GFN1-xTB (tight binding) gives In3Al3P5Bi [P3m1] a cell volume per atom of 25.7 Å3/atom.
HSE06+D3(BJ) gives PtTi2S4Se2 [P3m1] a cell volume per atom of 18.9 Å3/atom.
LDA+U gives BaFeO3 [Pm-3m] (-0.75% biaxial strain in the (001) plane) a cell volume per atom of 11.6 Å3/atom. Measurements on unstrained BaFeO3 (R3m) find a volume of 13.08 Å³/atom (293 K, diffraction).
PBEsol+D3(BJ) predicts that Ca4Bi2O [I4/mmm] has a cell volume per atom of 24.6 Å3/atom.
DFT-LDA predicts that AlBNP [Pmm2] has a cell volume per atom of 10.8 Å3/atom.
r2SCAN meta-GGA gives CuNiRu [I4mm] a cell volume per atom of 11.9 Å3/atom.
DFT (PBEsol) gives TlAgSe [P4/nmm] a cell volume per atom of 24.3 Å3/atom. In the lab, TlAgSe (Pnma) shows a volume of 25.11 Å³/atom (diffraction).
r2SCAN meta-GGA predicts that Ga2S2Te [Cc] (+3% axial strain in the [100] direction) has a cell volume per atom of 26.6 Å3/atom.
DFT (PBEsol) predicts that InLi2O2F [P-3m1] has a cell volume per atom of 10.2 Å3/atom.
r2SCAN meta-GGA predicts that SnHf2SiO8 [Immm] has a cell volume per atom of 11.1 Å3/atom.
DFT-LDA predicts that β-InSe [P63/mmc] has a cell volume per atom of 27.8 Å3/atom.
r2SCAN meta-GGA gives Lu2O2Te [P-3m1] (-0.5% biaxial strain in the (10-10) plane) a cell volume per atom of 17.7 Å3/atom.
WC gives ordered Ba0.5Sr0.5Te [P4/mmm] (-1% axial strain in the [001] direction) a cell volume per atom of 38.8 Å3/atom.
DFT (PBEsol) gives IrCuGaAl [Cmme] a cell volume per atom of 13.3 Å3/atom.
DFT (PBEsol) gives AuK [Fm-3m] a cell volume per atom of 36.1 Å3/atom.
r2SCAN meta-GGA predicts that ordered Ga0.5Al0.5As [P3m1] has a cell volume per atom of 22.8 Å3/atom.
HSE06 hybrid DFT predicts that Bi2InO4Br [P4/mmm] has a cell volume per atom of 16.8 Å3/atom.
r2SCAN meta-GGA predicts that hexagonal TaB2 (-1% axial strain in the [11-20] direction) has a cell volume per atom of 9.1 Å3/atom. Experimentally, unstrained TaB2 (P6/mmm) has a volume of 8.90 Å³/atom (diffraction).
r2SCAN+SOC predicts that TlRuIrSc3 [I4/mmm] has a cell volume per atom of 18.5 Å3/atom.
r2SCAN+D3(BJ) predicts that Mg3CdO4 [Pmmm] (-0.75% uniaxial strain along [100]) has a cell volume per atom of 10.2 Å3/atom.
OFR2 gives Ba2Al7Ge [P-4m2] a cell volume per atom of 23.1 Å3/atom.
DFT (PBEsol) gives Pt2AgZn [P4/mmm] a cell volume per atom of 14.8 Å3/atom.
HSE06 hybrid DFT predicts that Zn3Pd2Sc [P4mm] has a cell volume per atom of 15.7 Å3/atom.
PBEsol0 predicts that Pt3Zr3Ge2C [I-4m2] has a cell volume per atom of 18.0 Å3/atom.
HISS predicts that ordered Cd0.6Zn0.4Se0.8Te0.2 [Cm] (external pressure of 6 GPa) has a cell volume per atom of 24.9 Å3/atom.
DFT-LDA predicts that Cu3Ir [P-6m2] has a cell volume per atom of 12.0 Å3/atom.
DFT (PBEsol) gives AlAsO4 [F-43m] a cell volume per atom of 20.1 Å3/atom. As measured, AlAsO4 (P3121) has a volume of 13.68 Å³/atom (diffraction).
r2SCAN+SOC gives GaZnRhIr [F-43m] a cell volume per atom of 13.5 Å3/atom.
PET-MAD-S 1.6 (machine-learned potential) gives ordered PdGe0.5Si0.5 [P4mm] a cell volume per atom of 15.1 Å3/atom.
PET-MAD-S 1.6 (machine-learned potential) gives ordered Mg0.5Zn0.5Ga2O4 [R3m] a cell volume per atom of 10.2 Å3/atom.
mBEEF gives A15 SnTa3 a cell volume per atom of 17.9 Å3/atom. In experiments on it, the volume is 18.36 Å³/atom (diffraction).
HSE06 hybrid DFT gives Ga2Rh2YC [Fmmm] a cell volume per atom of 16.8 Å3/atom.